Calculated properties

B₂MnMo₂ (P4/mbm, no. 127); GGA-PBE; largest atomic magnetic moment 2.02 μ_B; magnetic polarization J 0.00 T; spin polarization ratio at the Fermi energy (absolute value) 0.0 %; lowest energy among non-FM spin configurations, referenced to FM -22 meV per magnetic atom
MnFeSi2 (P21); r²SCAN; largest atomic magnetic moment 1.99 μ_B; magnetic polarization J 0.81 T; spin polarization ratio at the Fermi energy (absolute value) 68 %
Ba₄Fe₃O₁₂Ti (Cm, no. 8); r²SCAN; largest atomic magnetic moment 3.69 μ_B; lowest energy among non-FM spin configurations, referenced to FM -58 meV per magnetic atom
Fe₃MgNi₃P₄ (P6̄m2, no. 187); r²SCAN; largest atomic magnetic moment 2.14 μ_B; magnetic polarization J 0.00 T; spin polarization ratio at the Fermi energy (absolute value) 0.0 %; lowest energy among non-FM spin configurations, referenced to FM -34 meV per magnetic atom
AsCeNi (P6̄m2, no. 187); r²SCAN; largest atomic magnetic moment 0.88 μ_B; magnetic polarization J 0.20 T; spin polarization ratio at the Fermi energy (absolute value) 90 %
K₃NiO₂ (P4₂/mnm, no. 136); r²SCAN; largest atomic magnetic moment 0.82 μ_B; magnetic polarization J 0.09 T; lowest energy among non-FM spin configurations, referenced to FM 0.0 meV per magnetic atom
AgF₆K₂Pd (I4/m, no. 87); r²SCAN; largest atomic magnetic moment 0.77 μ_B; magnetic polarization J 0.07 T; spin polarization ratio at the Fermi energy (absolute value) 100 %; lowest energy among non-FM spin configurations, referenced to FM 8 meV per magnetic atom
Mn₃Pt₄ (I4/mmm, no. 139); GGA-PBE; largest atomic magnetic moment 3.67 μ_B; magnetic polarization J 0.00 T; spin polarization ratio at the Fermi energy (absolute value) 0.0 %; lowest energy among non-FM spin configurations, referenced to FM -316 meV per magnetic atom
Ge₄Ir₃V (Pm, no. 6); r²SCAN; largest atomic magnetic moment 1.74 μ_B; magnetic polarization J 0.00 T; spin polarization ratio at the Fermi energy (absolute value) 0.0 %; lowest energy among non-FM spin configurations, referenced to FM -42 meV per magnetic atom
FeLuO₃ (R3c, no. 161); r²SCAN+U; largest atomic magnetic moment 3.91 μ_B; magnetic polarization J 0.00 T; lowest energy among non-FM spin configurations, referenced to FM -181 meV per magnetic atom; vs lab value: FeLuO3 (P63cm): ordered moment = 2.84 μB (for Fe, 6 K, neutron diffraction); FeLuO3 (Pnma): saturation magnetisation = 0.01189 T (weak ferromagnetism of canted antiferromagnet)
BaFeBO4 (P63); r²SCAN+U+rVV10; largest atomic magnetic moment 3.74 μ_B; magnetic polarization J 0.00 T; lowest energy among non-FM spin configurations, referenced to FM -13 meV per magnetic atom
T′-CuEu₂O₄; r²SCAN; largest atomic magnetic moment 5.95 μ_B; magnetic polarization J 0.00 T; lowest energy among non-FM spin configurations, referenced to FM -17 meV per magnetic atom